compound & symmetry & system & experimental value & functional & mean atomic volume [Å³ per atom] \\
\hline
orthorhombic BaO₆SrTi₂ & Pmm2 & at 9 GPa & - & rigid-ion Morse (force field) & 11.9 \\
trigonal CSi₃ & P3m1 & ε_[0001] = -0.5%, uniaxial & - & PET-OMAD-S (machine-learned potential) & 14.5 \\
hexagonal Ge₄Li₉ & P6₃/mmc & ε_[0001] = +2.4%, uniaxial & unstrained Ge4Li9 (Cmcm): volume = 16.61 Å³/atom (diffraction) & PET-MAD-S 1.6 (machine-learned potential) & 15.9 \\
tetragonal NSW₄ & I-4m2 & - & - & AM05 & 13.6 \\
tetragonal HfN₃RuV & I4mm & - & - & GGA-PBEsol & 10.1 \\
triclinic AgBiNb₄O₁₂ & P-1 & - & - & SevenNet-0 (machine-learned potential) & 18.7 \\
cubic B₆La & Pm-3m & - & volume = 10.26 Å³/atom (diffraction) & GGA-PBEsol & 10.1 \\
orthorhombic CNZr₂ & Pnma & - & - & r2SCAN meta-GGA & 12.6 \\
monoclinic Ge₂O₈PbSi & P2 & - & - & SevenNet-l3i5 (machine-learned potential) & 10.2 \\
zincblende CdSe & F-43m & - & CdSe (P63mc): volume = 28.05 Å³/atom (diffraction) & GGA-PBEsol & 28.2 \\
trigonal MgO₆Zn₅ & P31m & -0.75% biaxial strain parallel to (0001) & - & SevenNet-l3i5+D3(BJ) (machine-learned potential) & 12.0 \\
tetragonal Co₂InTb₂ & P4/mbm & - & - & GGA-PBE & 20.1 \\